First-principles data

Within DFT (r2SCAN), Mo2CrRuN4 (P3m1) (P3m1 order with 4% unlike pairs) is found to have an atomic volume of 9.6 Å3/atom. Within r2SCAN+D3(BJ), C6H12N2PdS4 (P-1, triclinic) is found to have an atomic volume of 10.9 Å3/atom. Within r2SCAN+D4, AgAl2CuO4 (P-6m2, hexagonal) is found to have an atomic volume of 10.4 Å3/atom. RbCaSbI6 (P312) was studied in PET-MAD-S 1.6 (machine-learned potential), where its atomic volume equals 49.5 Å3/atom. AgCu3Ru2 (Amm2, orthorhombic) (uniaxial [001] strain of -1.5%) was studied in DFT (PBEsol), where its atomic volume equals 13.1 Å3/atom. Within rVV10, C7H4BrNS (P2_1, monoclinic) (at 1.5 GPa) is found to have an atomic volume of 11.3 Å3/atom. O6PbSr2Ti (R-3, rhombohedral) was studied in DFT (LDA), where its atomic volume equals 12.8 Å3/atom. Within HSE12s, Ba3Fe2Se9Sr (P3m1, trigonal) (at 1.5 GPa) (remark: not the ground state) is found to have an atomic volume of 28.7 Å3/atom. Within DFT (PBEsol), Pb2SeSn2Te3 (C2/m, monoclinic) is found to have an atomic volume of 30.9 Å3/atom. Within SG4, AlCu2GaSe4 (Aem2, orthorhombic) is found to have an atomic volume of 21.4 Å3/atom. alpha-TeO2 (P41212) (+3% biaxial strain in the (001) plane) was studied in PET-OMat-S (machine-learned potential), where its atomic volume equals 16.6 Å3/atom. When unstrained TeO2 (P41212) is measured, the volume is 14.70 Å³/atom (diffraction). Within SOGGA, CoIr2PdSi2 (P3m1, trigonal) is found to have an atomic volume of 12.8 Å3/atom. PdPt (Pmmn, orthorhombic) was studied in EAM (force field), where its atomic volume equals 14.7 Å3/atom. MoMnAs (P-43m) (+0.75% uniaxial strain along [110]) was studied in PET-OMat-S (machine-learned potential), where its atomic volume equals 15.7 Å3/atom. Al6As7In2P (P3m1, trigonal) was studied in GFN1-xTB (tight binding), where its atomic volume equals 22.8 Å3/atom. MnPt12Ti3 (Im-3m, cubic) was studied in DFT (r2SCAN), where its atomic volume equals 15.0 Å3/atom. Within r2SCAN+rVV10, CdO2S12Sn4Sr4Zn (P-4, tetragonal) is found to have an atomic volume of 25.1 Å3/atom. Within r2SCAN+D3(BJ), C8H9NOS (P-1, triclinic) (at 4.5 GPa) is found to have an atomic volume of 8.0 Å3/atom. When C8H9NOS (P-1) at ambient pressure is measured, the volume is 10.35 Å³/atom (223 K, diffraction). Within hybrid DFT (HSE06), As2BiSn4 (P1, triclinic) is found to have an atomic volume of 31.4 Å3/atom. InN4ScY2 (I-4m2, tetragonal) was studied in DFT (PBEsol), where its atomic volume equals 13.2 Å3/atom. Al3Co6Hf2Mo (P4/mmm, tetragonal) ((001) in-plane biaxial strain of +3.6%) was studied in MACE-MPA-0 (machine-learned potential), where its atomic volume equals 13.5 Å3/atom. Within DFT (PBEsol), N3Y4 (R-3m, rhombohedral) (at 4 GPa) is found to have an atomic volume of 16.3 Å3/atom. Within DFT (LDA), CO2 (carbon dioxide) (P4_2/mnm, tetragonal) (at 2 GPa) is found to have an atomic volume of 11.2 Å3/atom. Experimentally, CO2 (Pa-3) at ambient pressure has a volume of 14.82 Å³/atom (150 K, diffraction). SrCu2O3 (Pmmn) was studied in DFT (r2SCAN), where its atomic volume equals 13.3 Å3/atom.